First-principles data

Task: estimate the SevenNet-l3i5 (machine-learned potential) result for Cd2Hg3Te5 (R3m) (-2% biaxial strain in the (0001) plane).
Answer: cell volume per atom 35.8 Å³ per atom

Q: What does SevenNet-l3i5 (machine-learned potential) give for RbCsZn2As2 (P-3m1)?
A: The enthalpy of formation is -0.46 eV/atom.

Q: What does r2SCAN meta-GGA give for δ-AuSn (P63/mmc) (-1% uniaxial strain along [0001])?
A: The cell volume per atom is 22.9 Å³ per atom.
As measured, unstrained AuSn (P63/mmc) has a volume of 22.35 Å³/atom (diffraction).

Task: estimate the GGA-PBEsol result for SnRh2Ba (#166).
Answer: lowest zone-centre optic mode frequency (negative when imaginary) 56.46 cm-1, 300 K lattice-scattering resistivity in the basal plane 23.07 uOhm cm, c-axis electron-phonon resistivity at 300 K 304.3 uOhm cm, λ_e-ph 0.550 and electron mean free path λ (300 K) 4.655 nm